Computed values

Task: estimate the hybrid DFT (HSE06) result for orthorhombic ordered Mg0.5Zn0.5S (Pna21, No. 33).
Answer: theoretical minimum direct energy gap 4.03 eV

Q: What does DFT (r2SCAN) give for CuIn3Sb2Te2 (P-4m2)?
A: The theoretical minimum direct energy gap is 0.07 eV.

Task: estimate the DFT (r2SCAN) result for monoclinic AlTaO4 (C2/m, No. 12).
Answer: theoretical minimum direct energy gap 4.98 eV

Q: What does r2SCAN+rVV10 give for wurtzite-stannite Cu2CdGeS4 (Pmn21)?
A: The theoretical minimum direct energy gap is 0.81 eV.
Experiment gives it a band gap of 2.05 eV (orthorhombic wurtzite-like, quoted from earlier experiment).